Relaxed structures from a DFT study of Ni on Ge's site in GeSi (F-43m)

They can include metastable forms and reference structures, such as a clean host or a free molecule. Learned potentials proposed many of the starting structures, and made any amorphous part.

A periodic cell (Ge26NiSi27, charge -1, net moment 1 μB), relaxed in DD-RSH-CAM:
54
Lattice="-8.3202 0 8.3202 0 8.3202 8.3202 -8.3202 8.3202 0" pbc="T T T"
Ge -2.784 0.028 2.784
Ge -5.551 2.796 2.77
Si -6.928 6.961 4.137
Si -4.161 4.193 4.159
Si -9.697 9.734 4.157
Ge -5.537 0.027 5.537
Ge -2.771 2.796 5.548
Ge -5.552 5.576 5.548
Ge -8.32 8.326 5.542
Ge -11.085 5.541 5.555
Si -6.926 4.161 6.925
Si -9.701 6.944 6.939
Si -4.141 6.96 6.926
Si -12.482 9.733 6.942
Si -6.932 9.72 6.932
Si -9.703 12.507 6.936
Ge -13.847 5.544 8.302
Ge -8.319 5.537 8.321
Ge -2.794 5.543 8.336
Ge -11.097 8.325 8.321
Ge -5.543 8.325 8.32
Ge -13.901 11.073 8.346
Ge -8.32 11.106 8.32
Ni -8.316 16.459 8.326
Si -15.349 9.642 9.612
Si -9.714 4.161 9.715
Si -6.937 6.943 9.704
Si -12.502 6.961 9.713
Si -9.707 9.72 9.708
Si -4.159 9.734 9.697
Si -12.501 12.459 9.696
Si -6.939 12.51 9.702
Si -9.765 15.214 9.762
Ge -5.552 5.541 11.088
Ge -11.091 5.576 11.09
Ge -8.32 8.325 11.099
Ge -13.899 8.389 11.061
Ge -16.612 11.074 11.059
Ge -11.1 11.095 11.106
Ge -8.34 13.866 11.113
Si -9.713 6.96 12.501
Si -12.477 9.683 12.483
Si -6.943 9.734 12.483
Si -15.265 12.46 12.46
Si -9.69 12.46 12.504
Si -12.479 15.248 12.482
Ge -16.621 13.865 13.848
Ge -11.058 8.386 13.903
Ge -13.855 11.095 13.859
Ge -8.348 11.071 13.905
Si -15.199 15.216 15.199
Si -12.456 12.459 15.269
Si -9.607 9.638 15.353
Ge -11.056 11.071 16.615

A periodic cell (Ge26NiSi27), relaxed in HSE06 with forces of up to 0.16 eV/Å left:
54
Lattice="-8.3202 0 8.3202 0 8.3202 8.3202 -8.3202 8.3202 0" pbc="T T T"
Ge -2.762 0.049 2.744
Ge -2.762 5.48 2.748
Ge -8.336 5.603 2.734
Ge -8.29 11.025 2.749
Ge -5.475 8.266 2.848
Si -4.17 4.136 4.151
Si -6.928 6.906 4.184
Si -9.703 9.708 4.172
Ge -2.85 8.278 5.47
Ge -5.561 11.097 5.547
Ge -5.58 0.049 5.556
Ge -2.773 2.78 5.552
Ge -5.57 5.48 5.562
Ge -8.323 8.301 5.551
Si -6.966 4.079 6.937
Si -9.707 6.913 6.934
Si -4.193 6.912 6.913
Si -12.474 9.705 6.94
Si -6.946 9.709 6.931
Si -9.711 12.502 6.93
Ni -8.332 0.22 8.312
Ge -8.33 5.498 8.311
Ge -2.738 5.611 8.313
Ge -11.092 8.301 8.318
Ge -5.566 8.302 8.308
Ge -13.904 11.019 8.348
Ge -8.327 11.103 8.314
Si -9.581 15.41 9.594
Si -9.701 4.079 9.678
Si -12.461 6.906 9.712
Si -6.954 6.914 9.687
Si -9.712 9.709 9.694
Si -4.182 9.711 9.678
Si -12.482 12.483 9.7
Si -6.945 12.507 9.697
Si -15.228 9.453 9.754
Ge -5.557 5.542 11.083
Ge -8.334 8.303 11.074
Ge -11.096 11.097 11.08
Ge -5.566 11.098 11.072
Si -9.73 6.912 12.445
Si -12.486 9.73 12.476
Si -6.962 9.715 12.454
Si -15.26 12.486 12.484
Si -9.716 12.495 12.456
Si -12.491 15.238 12.471
Ge -8.327 5.607 13.896
Ge -8.386 11.037 13.863
Ge -11.105 13.862 13.858
Si -9.744 9.492 15.197
Si -12.502 12.492 15.247
Si -15.381 15.411 15.368
Ge -11.087 11.031 16.578
Ge -13.917 13.928 16.627

A periodic cell (Ge26NiSi27, charge -1, net moment 1 μB), relaxed in HSE06:
54
Lattice="-8.3202 0 8.3202 0 8.3202 8.3202 -8.3202 8.3202 0" pbc="T T T"
Ge -2.701 0.016 2.704
Ge -2.764 5.519 2.763
Ge -5.523 8.326 2.805
Si -4.159 4.149 4.161
Si -6.92 6.922 4.163
Si -9.688 9.712 4.153
Ge -8.312 8.31 5.548
Ge -11.1 11.07 5.545
Ge -5.62 0.016 5.618
Ge -5.554 5.518 5.561
Ge -8.319 13.897 5.586
Si -6.942 4.116 6.94
Si -9.701 6.928 6.938
Si -4.154 6.926 6.923
Si -6.927 9.713 6.932
Si -9.718 12.471 6.924
Si -12.493 9.709 6.956
Ni -8.328 0.163 8.316
Ge -8.321 5.52 8.323
Ge -11.096 8.306 8.328
Ge -5.542 8.309 8.316
Ge -8.32 11.091 8.324
Ge -11.046 13.902 8.325
Ge -5.59 13.903 8.315
Ge -13.886 11.062 8.37
Si -9.511 15.336 9.539
Si -9.702 4.114 9.701
Si -12.485 6.926 9.723
Si -6.936 6.929 9.704
Si -15.28 9.55 9.7
Si -9.713 9.71 9.714
Si -4.147 9.714 9.687
Si -12.471 12.498 9.704
Si -6.921 12.475 9.718
Ge -8.326 8.308 11.098
Ge -16.592 11.068 11.086
Ge -11.098 11.105 11.101
Ge -5.541 11.072 11.099
Ge -13.859 13.873 11.101
Ge -8.324 13.894 11.061
Si -9.721 6.926 12.483
Si -12.479 9.708 12.481
Si -6.954 9.714 12.492
Si -15.257 12.499 12.493
Si -9.703 12.505 12.469
Si -12.48 15.271 12.482
Ge -11.118 8.329 13.842
Ge -13.86 11.103 13.863
Ge -8.375 11.076 13.871
Ge -11.102 13.872 13.864
Si -9.689 9.581 15.256
Si -12.495 12.502 15.262
Si -15.44 15.337 15.437
Ge -11.083 11.07 16.585

A periodic cell (Ge26NiSi27, charge -2, net moment 2 μB), relaxed in HSE06:
54
Lattice="-8.3202 0 8.3202 0 8.3202 8.3202 -8.3202 8.3202 0" pbc="T T T"
Si -6.928 6.923 4.15
Si -4.159 4.162 4.16
Si -9.704 9.718 4.152
Ge -8.317 8.312 5.543
Ge -5.561 5.526 5.561
Ge -11.084 11.098 5.556
Si -6.938 4.108 6.937
Si -9.703 6.923 6.936
Si -4.149 6.923 6.928
Si -12.486 9.718 6.938
Si -6.93 9.715 6.933
Si -9.706 12.515 6.934
Ni -8.328 0.131 8.315
Ge -8.319 5.512 8.322
Ge -11.096 8.31 8.322
Ge -5.54 8.311 8.319
Ge -8.32 11.105 8.322
Ge -13.885 11.046 8.373
Ge -11.046 13.916 8.361
Si -9.57 15.409 9.584
Si -9.703 4.106 9.703
Si -12.489 6.924 9.713
Si -6.934 6.925 9.706
Si -15.291 9.548 9.673
Si -9.708 9.713 9.71
Si -4.151 9.719 9.704
Si -12.47 12.489 9.689
Si -6.933 12.519 9.707
Ge -11.077 5.527 11.079
Ge -13.851 8.33 11.11
Ge -8.321 8.31 11.101
Ge -16.586 11.047 11.077
Ge -11.098 11.1 11.103
Ge -5.556 11.098 11.085
Ge -13.861 13.851 11.099
Ge -8.362 13.914 11.051
Ge -11.065 16.628 11.067
Si -9.712 6.923 12.492
Si -12.479 9.697 12.481
Si -6.936 9.718 12.49
Si -15.271 12.49 12.49
Si -9.686 12.493 12.472
Si -12.48 15.263 12.481
Ge -11.108 8.331 13.853
Ge -13.858 11.099 13.861
Ge -8.375 11.053 13.879
Ge -16.599 13.916 13.914
Ge -11.099 13.851 13.863
Ge -13.893 16.628 13.897
Si -9.676 9.572 15.279
Si -12.49 12.492 15.274
Si -15.38 15.41 15.388
Ge -11.08 11.052 16.584
Ge -13.91 13.917 16.599

A periodic cell (Ge26NiSi27), relaxed in DD-RSH-CAM with forces of up to 0.12 eV/Å left:
54
Lattice="-8.3202 0 8.3202 0 8.3202 8.3202 -8.3202 8.3202 0" pbc="T T T"
Ge -2.764 0.052 2.746
Ge -2.752 5.468 2.738
Ge -8.346 5.615 2.73
Ge -8.282 11.014 2.753
Ge -5.466 8.268 2.855
Si -4.169 4.14 4.152
Si -6.922 6.9 4.184
Si -9.705 9.707 4.179
Ge -2.858 8.276 5.463
Ge -5.578 0.052 5.554
Ge -2.768 2.788 5.555
Ge -5.581 5.468 5.571
Ge -8.318 8.297 5.55
Ge -5.564 11.102 5.55
Si -6.973 4.06 6.946
Si -9.706 6.914 6.936
Si -4.196 6.904 6.908
Si -12.467 9.704 6.938
Si -6.949 9.71 6.933
Si -9.711 12.515 6.93
Ni -8.33 0.23 8.314
Ge -8.329 5.495 8.312
Ge -2.736 5.62 8.323
Ge -11.092 8.297 8.323
Ge -5.566 8.297 8.303
Ge -2.77 11.019 8.256
Ge -8.327 11.113 8.314
Ge -13.9 11.007 8.354
Si -9.578 15.432 9.584
Si -9.692 4.059 9.672
Si -12.46 6.9 9.718
Si -6.953 6.914 9.688
Si -9.709 9.71 9.691
Si -4.191 9.709 9.681
Si -12.484 12.483 9.694
Si -6.947 12.521 9.696
Si -15.23 9.434 9.751
Ge -5.555 5.543 11.085
Ge -8.339 8.298 11.075
Ge -11.093 11.102 11.076
Ge -5.571 11.108 11.068
Si -9.735 6.904 12.444
Si -6.959 9.713 12.446
Si -12.484 9.74 12.477
Si -15.266 12.487 12.483
Si -9.712 12.495 12.457
Si -12.491 15.245 12.471
Ge -8.317 5.617 13.899
Ge -8.389 11.025 13.861
Ge -11.106 13.865 13.857
Si -9.744 9.474 15.198
Si -12.501 12.492 15.252
Si -15.389 15.434 15.373
Ge -13.919 13.94 16.617

A periodic cell (Ge26NiSi27), relaxed in DD-RSH-CAM:
54
Lattice="-8.3202 0 8.3202 0 8.3202 8.3202 -8.3202 8.3202 0" pbc="T T T"
Ge -2.772 0.027 2.753
Ge -2.771 5.497 2.761
Ge -5.497 8.278 2.824
Ge -8.3 11.057 2.768
Si -4.17 4.128 4.151
Si -6.934 6.915 4.174
Si -9.704 9.705 4.167
Ge -5.569 0.027 5.548
Ge -5.562 5.497 5.549
Ge -8.326 8.301 5.549
Ge -2.832 8.286 5.489
Ge -5.561 11.09 5.546
Ge -11.088 11.09 5.553
Si -6.955 4.103 6.925
Si -9.706 6.915 6.935
Si -4.19 6.919 6.917
Si -12.475 9.703 6.937
Si -6.947 9.703 6.93
Si -9.708 12.494 6.932
Ni -8.337 0.178 8.304
Ge -8.331 5.498 8.31
Ge -2.767 5.571 8.312
Ge -11.092 8.301 8.315
Ge -5.567 8.302 8.312
Ge -13.878 11.056 8.337
Ge -8.328 11.093 8.314
Si -9.712 4.103 9.69
Si -12.466 6.914 9.709
Si -6.957 6.914 9.686
Si -9.712 9.703 9.695
Si -4.179 9.708 9.68
Si -12.488 12.484 9.703
Si -6.947 12.494 9.695
Si -9.681 15.28 9.684
Si -15.178 9.623 9.789
Ge -5.557 5.55 11.086
Ge -8.33 8.303 11.076
Ge -11.097 11.09 11.08
Ge -5.57 11.085 11.071
Ge -8.333 13.884 11.077
Si -9.723 6.92 12.453
Si -12.486 9.717 12.475
Si -6.962 9.71 12.462
Si -15.26 12.485 12.477
Si -9.717 12.491 12.464
Si -12.49 15.258 12.472
Ge -8.378 11.066 13.848
Ge -8.326 5.571 13.874
Ge -11.105 13.869 13.857
Si -9.796 9.644 15.16
Si -12.494 12.488 15.245
Si -15.278 15.279 15.279
Ge -11.109 11.064 16.59
Ge -13.885 13.884 16.633

A periodic cell (Ge26NiSi27, charge -1, net moment 1 μB), relaxed in DD-RSH-CAM:
54
Lattice="-8.3202 0 8.3202 0 8.3202 8.3202 -8.3202 8.3202 0" pbc="T T T"
Ge -11.039 8.319 2.723
Ge -2.765 5.53 2.767
Si -6.921 6.93 4.148
Si -4.158 4.154 4.163
Si -9.69 9.708 4.152
Ge -11.098 5.559 5.541
Ge -8.31 8.308 5.542
Ge -11.093 11.072 5.547
Ge -5.554 5.531 5.555
Ge -13.918 8.318 5.601
Ge -8.308 13.871 5.567
Si -6.936 4.131 6.94
Si -9.702 6.936 6.938
Si -4.148 6.928 6.924
Si -12.488 9.706 6.95
Si -6.929 9.707 6.932
Si -9.712 12.474 6.928
Ni -8.337 0.155 8.304
Ge -8.318 5.532 8.322
Ge -11.098 8.307 8.331
Ge -5.54 8.308 8.314
Ge -8.318 11.089 8.322
Ge -11.072 13.873 8.331
Ge -5.564 13.874 8.311
Ge -13.862 11.085 8.364
Si -9.614 15.255 9.621
Si -9.699 4.131 9.705
Si -12.492 6.929 9.72
Si -6.934 6.935 9.707
Si -15.236 9.67 9.729
Si -9.708 9.707 9.711
Si -4.15 9.708 9.694
Si -12.476 12.495 9.703
Si -6.926 12.479 9.715
Ge -13.852 8.34 11.109
Ge -8.326 8.309 11.101
Ge -16.595 11.086 11.1
Ge -11.095 11.098 11.098
Ge -5.544 11.076 11.096
Ge -13.857 13.879 11.103
Ge -8.33 13.873 11.078
Si -9.715 6.927 12.493
Si -12.48 9.702 12.48
Si -6.946 9.71 12.49
Si -15.258 12.495 12.485
Si -9.701 12.498 12.474
Si -12.478 15.287 12.482
Ge -11.111 8.335 13.848
Ge -13.862 11.099 13.865
Ge -8.36 11.095 13.857
Si -9.748 9.702 15.209
Si -12.485 12.499 15.26
Si -15.341 15.255 15.346
Ge -11.103 11.095 16.601

A periodic cell (Ge26NiSi27, charge -2), relaxed in DD-RSH-CAM with forces of up to 0.12 eV/Å left:
54
Lattice="-8.3202 0 8.3202 0 8.3202 8.3202 -8.3202 8.3202 0" pbc="T T T"
Si -6.922 6.939 4.124
Si -9.689 9.714 4.129
Si -4.163 4.167 4.158
Ge -8.314 8.31 5.531
Ge -11.118 11.05 5.53
Ge -5.548 5.56 5.551
Ge -8.315 13.863 5.578
Si -6.927 4.148 6.931
Si -9.709 6.941 6.934
Si -4.119 6.94 6.923
Si -6.924 9.705 6.926
Si -9.732 12.449 6.91
Si -12.522 9.709 6.954
Ni -8.311 0.081 8.326
Ge -8.319 5.538 8.32
Ge -11.114 8.311 8.328
Ge -5.527 8.31 8.315
Ge -8.319 11.085 8.319
Ge -11.042 13.877 8.333
Ge -5.6 13.877 8.298
Ge -13.886 11.091 8.379
Si -9.458 15.281 9.482
Si -15.361 9.631 9.629
Si -9.712 4.15 9.71
Si -12.528 6.941 9.713
Si -6.93 6.939 9.709
Si -9.715 9.707 9.714
Si -4.119 9.709 9.688
Si -12.469 12.503 9.704
Si -6.914 12.457 9.727
Ge -10.977 16.616 10.985
Ge -11.1 5.559 11.084
Ge -8.325 8.312 11.11
Ge -13.902 8.389 11.065
Ge -16.589 11.103 11.088
Ge -11.104 11.096 11.109
Ge -5.529 11.053 11.104
Ge -13.847 13.882 11.109
Ge -8.334 13.868 11.06
Si -9.721 6.936 12.509
Si -12.478 9.679 12.484
Si -6.949 9.714 12.511
Si -15.251 12.503 12.489
Si -9.701 12.497 12.478
Si -12.476 15.306 12.484
Ge -11.056 8.385 13.897
Ge -13.85 11.098 13.859
Ge -8.37 11.091 13.884
Ge -11.106 13.876 13.857
Ge -13.982 16.616 13.976
Si -9.592 9.614 15.344
Si -12.482 12.499 15.265
Si -15.508 15.278 15.471
Ge -11.066 11.082 16.584

A periodic cell (Ge26NiSi27, charge -2, net moment 2 μB), relaxed in DD-RSH-CAM:
54
Lattice="-8.3202 0 8.3202 0 8.3202 8.3202 -8.3202 8.3202 0" pbc="T T T"
Si -6.941 6.925 4.142
Si -9.712 9.712 4.148
Si -4.16 4.16 4.157
Ge -8.322 8.314 5.54
Ge -5.556 5.539 5.551
Ge -11.082 11.095 5.558
Si -6.933 4.128 6.932
Si -9.704 6.925 6.933
Si -4.145 6.921 6.938
Si -12.491 9.71 6.928
Si -6.936 9.707 6.937
Si -9.701 12.515 6.935
Ni -8.32 0.118 8.327
Ge -8.32 5.519 8.322
Ge -11.098 8.312 8.317
Ge -5.539 8.312 8.322
Ge -8.321 11.102 8.321
Ge -13.863 11.074 8.36
Ge -11.064 13.885 8.367
Si -9.64 15.333 9.635
Si -9.707 4.125 9.709
Si -12.497 6.927 9.701
Si -6.932 6.925 9.706
Si -15.231 9.678 9.728
Si -9.704 9.705 9.706
Si -4.148 9.711 9.713
Si -12.475 12.488 9.691
Si -6.938 12.519 9.7
Ge -11.086 5.541 11.083
Ge -13.855 8.329 11.107
Ge -8.317 8.31 11.101
Ge -16.598 11.072 11.097
Ge -11.093 11.092 11.099
Ge -5.561 11.097 11.079
Ge -13.861 13.854 11.103
Ge -8.371 13.888 11.064
Ge -11.074 16.603 11.075
Si -9.702 6.923 12.496
Si -12.476 9.691 12.482
Si -6.926 9.71 12.492
Si -15.272 12.486 12.488
Si -9.685 12.486 12.479
Si -12.479 15.274 12.482
Ge -11.103 8.327 13.858
Ge -13.862 11.09 13.866
Ge -8.359 11.07 13.866
Ge -16.591 13.89 13.897
Ge -11.099 13.852 13.863
Ge -13.886 16.602 13.888
Si -9.722 9.674 15.236
Si -12.484 12.486 15.275
Si -15.327 15.34 15.326
Ge -11.094 11.07 16.6
Ge -13.896 13.892 16.59
